{"compound": "cubic Cu₂PdPt", "space_group": "Fm-3m", "method": "TM", "volume [Å³ per atom]": 13.1}
{"compound": "Ti4GaSn", "space_group": "P-6m2", "method": "r²SCAN", "volume [Å³ per atom]": 17.1}
{"compound": "RuAsTe", "space_group": "P21/c", "method": "GGA-PBEsol", "volume [Å³ per atom]": 19.5}
{"compound": "TlNO3", "space_group": "R3m", "experimental value": "TlNO3 (Pnma): volume 15.61 Å³/atom (300 K, diffraction)", "method": "HSE12s", "volume [Å³ per atom]": 18.2}
{"compound": "orthorhombic ZrScSiGeAs₂", "space_group": "Pmm2", "method": "GGA-PBEsol", "volume [Å³ per atom]": 18.1}
{"compound": "SrAlO3", "space_group": "Pm-3m", "method": "PET-OMat-S (machine-learned potential)", "volume [Å³ per atom]": 11.3}
{"compound": "rhombohedral ErNaSe₂", "space_group": "R-3m", "method": "GGA-PBEsol", "volume [Å³ per atom]": 24.7}
{"compound": "RbSiH2", "space_group": "C2", "system": "+2% biaxial strain in the (100) plane", "method": "MS0", "volume [Å³ per atom]": 25.3}
{"compound": "Sr2NbO4", "space_group": "I4/mmm", "system": "at 20 GPa", "method": "TM", "volume [Å³ per atom]": 13.1}
{"compound": "tetragonal PbSn₄", "space_group": "I4/m", "method": "optB88-vdW", "volume [Å³ per atom]": 31.0}
{"compound": "tetragonal PtVTa₂", "space_group": "P4/mmm", "method": "DFT-LDA", "volume [Å³ per atom]": 15.4}
{"compound": "orthorhombic AlInS₂", "space_group": "I2₁2₁2₁", "method": "GGA-PBEsol", "volume [Å³ per atom]": 25.3}